First-principles data

PBE run on GaHF (F-43m), at 12 GPa finished: volume per atom = 10 Å³ per atom
PBE run on Ti-Ta-Nb-Co compound TiTaNbCo9 (No. 38), -2% [100] uniaxial strain finished: cell length a = 3.547 angstrom, lattice constant b = 5.139 angstrom, c lattice constant = 15.42 angstrom, average distance from each atom to its closest neighbor = 2.533 angstrom, shortest Co–X distance (X in the first shell) = 2.521 angstrom, maximum distance from Co to its first-shell neighbors = 2.604 angstrom
MACE-MPA-0 (machine-learned potential) run on In4P2BiSb (No. 160) (remark: without LO-TO splitting) finished: highest Γ-point phonon frequency = 278 cm-1
GFN1-xTB (tight binding) run on SnSiGe2 (P31m), +3% biaxial strain in the (0001) plane finished: volume per atom = 27 Å³ per atom
PBE run on ordered Mg0.5Zn0.5O (No. 31), under biaxial strain of -0.8% in the (001) plane finished: volume per atom = 12 Å³ per atom
SevenNet-0 (machine-learned potential) run on ordered Hf0.5Zr0.5N (No. 123), +1% [100] uniaxial strain finished: strain energy per atom = 0.841 meV/atom, axial stress under uniaxial loading (tensile positive) = 2.269 GPa
vdW-DF-C09 run on D022 tantalum trialuminide, -2% [001] uniaxial strain finished: average DOS within approximately ±0.2 eV of the Fermi level = 0.151 states/eV per atom, mean magnitude of the group velocity on the Fermi surface = 3.387 10⁵ m/s, strain energy per atom = 5.375 meV/atom, axial stress under uniaxial loading (tensile positive) = -5.502 GPa
PBE+D3(BJ) run on Al2SeS (P-6m2), P-6m2 order with 0% unlike pairs finished: relative energy taking the P-6m2 atomic ordering with 33% unlike-species pairs as zero = -0.304 meV/atom
SevenNet-0 (machine-learned potential) run on Pt7PdGeSi7 (Pm), +1.5% uniaxial strain along [001] finished: strain energy per atom = 0.834 meV/atom, axial stress under uniaxial loading (tensile positive) = 1.196 GPa
PET-OMAD-S (machine-learned potential) run on sodium metasilicate (No. 36), under biaxial strain of +1% in the (010) plane finished: strain energy per atom = 0.945 meV/atom, average of the two in-plane principal stresses (tension taken as positive) = 1.114 GPa
PET-MAD-S 1.6 (machine-learned potential) run on ordered InSe0.75S0.25, 2D sheet finished: formation energy from the elements = -0.7 eV per atom
PET-OMat-S (machine-learned potential) run on potassium monofluorophosphate (No. 62), +1.2% [100] uniaxial strain finished: strain energy per atom = 0.214 meV/atom, axial stress under uniaxial loading (tensile positive) = 0.326 GPa
PET-MAD-S 1.6 (machine-learned potential) run on AlBNSb (No. 160) finished: lowest optical phonon frequency at Γ (imaginary shown as negative) = 50.08 cm-1
PBEsol run on HfZr3N4 (P-3m1), P-3m1 order with 25% unlike pairs finished: volume per atom = 12 Å³ per atom
LDA run on titanium nitride finished: average DOS within approximately ±0.2 eV of the Fermi level = 0.404 states/eV per atom, mean magnitude of the group velocity on the Fermi surface = 7.304 10⁵ m/s
PBEsol run on La4Zr3O12 (lanthanum zirconium oxide) (No. 148), under biaxial strain of -1% in the (0001) plane finished: strain energy per atom = 3.075 meV/atom, average of the two in-plane principal stresses (tension taken as positive) = -3.464 GPa
LDA run on NbMoN2 (P-6m2) finished: calculated band gap E_g = 0.0 eV
LDA run on Li3SrAlTe4 (P-43m) finished: volume per atom = 30 Å³ per atom
PET-OMAD-S (machine-learned potential) run on Ca5Ga2As6 (Pbam), +2.4% biaxial strain in the (100) plane finished: strain energy per atom = 9.518 meV/atom, average of the two in-plane principal stresses (tension taken as positive) = 2.658 GPa
HSE03 run on H3Cu2O3I (No. 166) (remark: doubtful) finished: magnetic moment per atom = 0.1 Bohr magnetons per atom
LDA run on ZrSnSe4 (P2/m), +1.5% biaxial strain in the (100) plane finished: volume per atom = 25 Å³ per atom
r2SCAN run on Ag2NiF5 (silver nickel fluoride) (No. 15) finished: largest on-site spin moment = 1.830 Bohr magnetons
PBE run on ScAgC2 (scandium silver carbide) (No. 129) finished: volume per atom = 13 Å³ per atom
PBE run on ordered KNaSi0.25Ge0.75As2 (No. 5), under biaxial strain of -1.2% in the (001) plane finished: maximum distance from As to its first-shell neighbors = 2.497 angstrom, (001) out-of-plane strain = 1.251 %
PBEsol run on Mo2Co2NiSi4 (molybdenum cobalt nickel silicide) (No. 156), under biaxial strain of -1.5% in the (0001) plane finished: cell length a = 3.690 angstrom, c lattice constant = 10.10 angstrom, D_calc = 6.707 g/cc, average distance from each atom to its closest neighbor = 2.302 angstrom, shortest Si–X distance (X in the first shell) = 2.258 angstrom, maximum distance from Si to its first-shell neighbors = 2.807 angstrom
PBE run on Sn2GeSe6, sheet, +1.5% biaxial strain in its plane finished: IP = 6.3 eV
PET-MAD-S 1.6+D3(BJ) (machine-learned potential) run on In2GaNAs2 (No. 119) finished: G_VRH = 37.33 GPa, polycrystalline Young's modulus (Hill) = 96.90 GPa, C11 = 143.4 GPa, C12 = 35.71 GPa, C13 = 62.91 GPa, C33 = 110.1 GPa
HSE06@PBE run on Ag2ZnSnS4 (I-42m), +2.4% biaxial strain in the (100) plane, other dimensions held finished: calculated minimum direct band gap = 1.137 eV
PBEsol run on CaAgAs (calcium silver arsenide) (No. 194) finished: volume per atom = 22 Å³ per atom [measured: CaAgAs (P-62m): volume 21.32 Å³/atom (diffraction)]
PBE+U run on EuAu2B2 (Fddd) finished: cell length a = 5.783 angstrom, lattice constant b = 10.34 angstrom, c lattice constant = 11.40 angstrom
r2SCAN run on Pt5PdGe2Si (Amm2), at 9 GPa finished: volume per atom = 15 Å³ per atom
RPBE run on ditantalum nitride (No. 164) finished: volume per atom = 14 Å³ per atom